Calculated properties

orthorhombic Ba2TiS4 (Pnma, #62) (no spin) was studied in r2SCANh, where its energy of formation equals -2.17 eV per atom.
cubic VNi12Ge3 (Im-3m, #229) was studied in r2SCAN, where its net moment equals 0.00 μB per atom.
monoclinic Ag8Cu8Hg7NiGe8S32 (C2, #5) was studied in r2SCAN, where its density equals 5.45 g/cm³, its energy above competing phases equals 13 meV/atom, its cohesive energy equals 3.26 eV/atom and its states at Fermi level equals 0.00 per eV per atom.
The (1 0 1) surface plane of orthorhombic YBO3 (Pnma, #62) was studied in r2SCAN, where its ionization potential equals 6.40 eV.
Within r2SCAN+rVV10, ScPt2In (Fm-3m) is found to have a calculated band gap of 0.00 eV.
Within r2SCAN, the (1 1 0) surface plane of cubic LaCu3O4 (Pm-3n, #223) is found to have a work function of 5.21 eV.
Within r2SCAN+rVV10, cubic Y3InN (Pm-3m, #221) is found to have a mean surface energy of the equilibrium shape of 1.475 J/m², a share of the equilibrium shape on its main form of face of 54 %, a flatness of the equilibrium shape of 1, an elongation of the equilibrium shape of 1, a sphericity of the equilibrium shape of 0.94 and a formation energy of a 5 nm particle of -0.959 eV per atom.
Within the study of adsorption in HSE06+D4 (starting from r2SCAN's structures), the (131) surface of V2B3 (Cmcm) is found to have an adsorption energy of H by HSE06+D4 of -0.79 eV, an adsorption energy of CO by HSE06+D4 of -1.67 eV and an adsorption energy of H less that of CO by HSE06+D4 of 0.88 eV.
triclinic Hf8Zr7WO32 (P1, #1) was studied in r2SCAN, where its shear modulus equals 113 GPa and its Young's modulus equals 290 GPa.
CaCd2P2 (P-3m1) was studied in r2SCAN+rVV10, where its density equals 4.91 g/cm³, its energy above competing phases equals -111 meV/atom and its cohesive energy equals 3.11 eV/atom. In the lab, it shows a density of 4.87 g/cm³ (CaAl2Si2 type, X-ray density, X-ray diffraction).
Within band alignment in G0W0 (on r2SCAN's bands), the (1 1 0) surface plane of tetragonal Rb3Br2Cl (P4/mmm, #123) is found to have an ionisation energy by G0W0 at the most stable face of 7.62 eV and an electron affinity by G0W0 of 0.40 eV.
CaIrIn (Pnma) was studied in r2SCAN, where its density equals 8.82 g/cm³, its energy above competing phases equals 42 meV/atom, its cohesive energy equals 4.39 eV/atom and its states at Fermi level equals 0.45 per eV per atom.
Within r2SCAN, the (1 1 0) surface plane of cubic Laves phase HfW2 is found to have a surface energy of 3.35 J/m².
Within HSE06, triclinic La17Sc6MoO36 (P1, #1) is found to have a volume of 16.1 Å³ per atom.
The (1 0 1) surface plane of tetragonal La2Mn3ZnGe4 (P4_2/mcm, #132) was studied in r2SCAN, where its work function equals 3.98 eV.
hexagonal ZnTi3N2 (P6_3/mmc, #194) was studied in r2SCAN, where its shear modulus equals 118 GPa and its Young's modulus equals 289 GPa.
The (0 4 1) surface plane of orthorhombic Fe2AlB2 (Cmmm, #65) was studied in r2SCAN, where its surface energy equals 2.25 J/m².
A neutral Ga vacancy in V5Ga2C3 (R-3m) (Ga-rich) was studied in r2SCAN, where its defect formation energy equals 2.25 eV.
Within r2SCAN, orthorhombic La3CO2 (Immm, #71) is found to have a shear modulus of 63 GPa and a Young's modulus of 161 GPa.
Within r2SCAN, the (2 0 1) surface plane of tetragonal Sc2Ir5SiB2 (P4/mbm, #127) is found to have a surface energy of 2.06 J/m².
antiperovskite Ca3BiN (Pm-3m) was studied in HSE06, where its calculated band gap equals 1.03 eV.
The (0 0 1) surface plane of double perovskite NaLaMgTeO6 was studied in HSE06, as a correction to r2SCAN+rVV10 (remark: the crystal distorts in a learned potential), where its ionisation energy by HSE06 equals 7.08 eV and its electron affinity by HSE06 at the most stable face equals 1.95 eV.
Within HSE06, orthorhombic BaCuScS3 (Cmcm, #63) is found to have a calculated band gap of 1.77 eV. When it is measured, the band gap is 2.06 eV (powder, diffuse reflection spectroscopy).
The (2 0 1) surface plane of tetragonal HfZr5Si4 (P4/m, #83) was studied in r2SCAN, where its work function equals 4.01 eV.